DFT results

[r2SCAN] AgSc₂Si₂ (P4/mbm, #127): ΔH_f = -0.7 eV atom⁻¹
[PET-MAD-S 1.6 (machine-learned potential)] Mg3BN3 (P4/mmm), at 8 GPa: volume per atom = 10 Å^3/atom; vs measured: Mg3BN3 (P63/mmc) at ambient pressure: volume = 12.46 Å³/atom (diffraction)
[PBEsol] Al₃CuRu₂ (Cmmm, #65): minimum optical phonon frequency ω_min at the Γ point (imaginary modes negative) = 131.7 cm^-1
[PET-MAD-S 1.6 (machine-learned potential)] In5As4Sb (R3m), -1.5% uniaxial strain along [11-20]: minimum optical phonon frequency ω_min at the Γ point (imaginary modes negative) = 28.03 cm^-1